Simulation summary

[LDA] VWIrCu (space group Pmmm): enthalpy of formation = -0.08 eV atom⁻¹
[HSE06] La3 S1 Te2 (space group No. 164): enthalpy of formation = -1.98 eV atom⁻¹
[PBEsol] As1 Ca3 Cl1 Mg1 Se2 (space group No. 71): enthalpy of formation = -1.67 eV atom⁻¹
[SG4] C1 Mo2 Zr1 (space group No. 65): enthalpy of formation = -0.23 eV atom⁻¹
[r2SCAN] Au2 Sn1 Zn1 (space group No. 6): enthalpy of formation = -0.09 eV atom⁻¹
[PBEsol] At2 Ba1 Ca1 H2 O2 (space group No. 8): enthalpy of formation = -1.86 eV atom⁻¹
[MS-PBEl] Al1 Hf1 Ni1 Pd1 (space group No. 216): enthalpy of formation = -0.75 eV atom⁻¹
[r2SCAN] Ni1 Pt1 Si1 (space group No. 131): enthalpy of formation = -0.57 eV atom⁻¹
[PET-OMat-S (machine-learned potential)] Ga1 Hf1 Rh6 (space group No. 123): enthalpy of formation = -0.50 eV atom⁻¹
[PBEsol] Ba1 Bi2 O4 S2 (space group No. 5): enthalpy of formation = -1.07 eV atom⁻¹
[SCAN] N4 Nb2 Ta1 V1 (space group No. 156) (remark: doubtful: it includes the strain energy of another functional's geometry): enthalpy of formation = -1.27 eV atom⁻¹
[r2SCAN] Cs1 H2 Pd1 Rb1 (space group No. 160): enthalpy of formation = -0.29 eV atom⁻¹
[optPBE-vdW] Ag1 Pd1 Y2 (space group No. 123): enthalpy of formation = -0.64 eV atom⁻¹
[r2SCAN] Ba2SiO4 (space group Fddd): enthalpy of formation = -3.17 eV atom⁻¹; vs measured: Ba2SiO4 (orthorhombic, Pnma): formation enthalpy = -2272.3 kJ/mol (298 K)
[BLYP] Ag1 Pt1 Ti1 (space group No. 107) (remark: doubtful: it includes the strain energy of another functional's geometry): enthalpy of formation = -0.49 eV atom⁻¹
[HSE06] Ir1 Pd1 (space group No. 187) (remark: doubtful: it includes the strain energy of another functional's geometry): enthalpy of formation = 0.23 eV atom⁻¹
[LDA] Mg1 Nb1 Ni2 (space group No. 123): enthalpy of formation = -0.15 eV atom⁻¹
[r2SCAN] Ruddlesden-Popper strontium orthotitanate: enthalpy of formation = -3.35 eV atom⁻¹; vs measured: formation enthalpy = -2288 kJ/mol (298 K, Kubaschewski's thermochemical tables)
[r2SCAN] Al1 Au2 Mg1 (space group No. 123): enthalpy of formation = -0.49 eV atom⁻¹
[vdW-DF-cx] Br3 Hf2 I1 Se4 (space group No. 1) (remark: doubtful: it includes the strain energy of another functional's geometry): enthalpy of formation = -1.24 eV atom⁻¹
[PET-OMAD-S (machine-learned potential)] In5P4Sb (space group Imm2): enthalpy of formation = -0.16 eV atom⁻¹
[HSE06] As1 Cd1 Ga1 O1 (space group No. 160): enthalpy of formation = -0.78 eV atom⁻¹
[BEEF-vdW] La1 Lu2 N1 O2 (space group No. 164): enthalpy of formation = -2.54 eV atom⁻¹
[HSE06] Br1 H1 In1 (space group No. 12) (remark: doubtful: it includes the strain energy of another functional's geometry): enthalpy of formation = -0.47 eV atom⁻¹